1. K3AgO2 (space group Ibam): PBEsol volume 20 Å³ per atom; vs observed: K3AgO2 (P212121): volume = 21.24 Å³/atom (diffraction)
2. Zr2Ru (space group P-3m1): HSE12 (remark: without LO-TO splitting) highest zone-center phonon 225 cm⁻¹
3. Cd3ZnS2Se2 (space group P3m1): r2SCAN (remark: without LO-TO splitting) highest zone-center phonon 298 cm⁻¹
4. Ti2ZrNi (space group P4/mmm): PBEsol+DMFT largest lasting moment of a d shell in the paramagnet 0.161 μB, largest instantaneous moment of a d shell 1.655 μB, mass enhancement of the quasiparticles 1.218
5. Ta2NiAu (space group P4mm): PBEsol density of states within about 0.2 eV of the Fermi level 0.664 states/eV per atom, mean Fermi velocity 2.892 10⁵ m/s, Drude plasma energy (mean over directions) 3.464 eV, Drude plasma energy (in the basal plane) 3.915 eV, Drude plasma energy (along c) 2.309 eV, resistivity times mean free path, ρλ (mean over directions) 15.37 10⁻¹⁶ Ω m²
6. HfVNi2Ge4 (space group P4mm), lattice parameters set to HfTiNi2Ge4 values: r²SCAN+rVV10 (remark: doubtful: the cells may be in different spin or electronic states, so their differences needn't come from the stated change) density of states within about 0.2 eV of the Fermi level 0.526 states/eV per atom
7. HfSn2Te6 (space group P-3m1): r²SCAN+D3(BJ) lowest optical phonon at the zone centre (negative if imaginary) 14.47 cm⁻¹
8. Ni2Cu3 (space group C2/m): HSE06 lowest optical phonon at the zone centre (negative if imaginary) 166.6 cm⁻¹
9. MoV2S6 (space group R-3): v2-sregTM calculated band gap 0.0 eV
10. Rb2NbSeBr4Cl (space group I4mm): r2SCAN (remark: doubtful) hole mass (harmonic mean over directions) 1.316 m_e
11. TaNbMn2 (space group P4/mmm): r2SCAN calculated band gap 0.0 eV
12. HfZrMoN3 (space group P-6m2): HSE06 density of states within about 0.4 eV of the Fermi level 0.426 states/eV per atom